Calculated properties

ZnTiN2 in Pna21; G₀W₀@r²SCAN; theoretical fundamental band gap from G₀W₀ 3.61 eV
manganese aluminum germanide (Mn2Al2Ge) in No. 12; r²SCAN; total magnetic moment per atom 0.00 Bohr magnetons per atom
lanthanum ruthenium chloride (La4Ru2Cl) in No. 166; r²SCAN+rVV10; density ρ 6.55 g/cm³; cohesive energy (E_coh) 5.28 eV/atom; DOS at EF 0.467 per eV per atom
GdPd5 in Cmmm; r²SCAN; density ρ 11.49 g/cm³; energy relative to the most stable decomposition products 8 meV atom⁻¹; cohesive energy (E_coh) 4.65 eV/atom; DOS at EF 0.60 per eV per atom
perovskite CaZrS3; r²SCAN; total magnetic moment per atom 0.00 Bohr magnetons per atom
neodymium titanium tin oxide (Nd4TiSn3O14) in No. 166; r²SCAN; density ρ 6.83 g/cm³; energy relative to the most stable decomposition products 16 meV atom⁻¹
zircon LuVO4; an optimally tuned hybrid with spin-orbit coupling; theoretical E_gap 5.11 eV [measured: band gap 3.87 eV (luminescence excitation spectra)]
PbMg15Se8S8 in Fmm2; r²SCANh; theoretical E_gap 2.83 eV
manganese tungsten nitride (MnWN2) in No. 57; r²SCAN; total magnetic moment per atom 0.00 Bohr magnetons per atom
Ge1 O8 Sn6 in No. 186; HSE; theoretical E_gap 2.62 eV
O3 P4 S6(010) in No. 11; r²SCAN+rVV10; surface energy σ 0.13 J m-2
Sc4P3Te in R-3m; r²SCAN; density ρ 4.09 g/cm³; energy relative to the most stable decomposition products 17 meV atom⁻¹; cohesive energy (E_coh) 5.22 eV/atom; DOS at EF 0.18 per eV per atom